DFT results

formula; symmetry; system; experimental value; functional; remark; result
Nb5N6; P63/mcm; +3% biaxial strain parallel to (11-20); unstrained Nb5N6 (P63/mcm): volume 11.02 Å³/atom (diffraction); PET-OMat-S (machine-learned potential); -; atomic volume 11.8 A^3/atom
ordered Mg0.5Zn0.5O; P3m1; +1% biaxial strain parallel to (11-20); -; rigid-ion Morse (force field); without LO-TO splitting; highest-frequency Γ mode without LO–TO splitting 632 cm-1